## AlPO4 (P-43m)
r2SCAN results
r2SCAN-calculated ε_inf: 2.96
measured: AlPO4 (P3221): electronic permittivity = 2.32 (in the basal plane, optical value quoted from Weber's handbook)

## Ca₂SnS₄ (I4̄)
r2SCAN results
r2SCAN-calculated ε_inf: 3.89

## KGa₃Te₈Cl₁₂ (R32)
r2SCAN results
r2SCAN-calculated ε_inf: 4.01

## Ca5Zr3Ge6SiTeO28 (Pm)
r2SCAN results
r2SCAN-calculated ε_inf: 4.08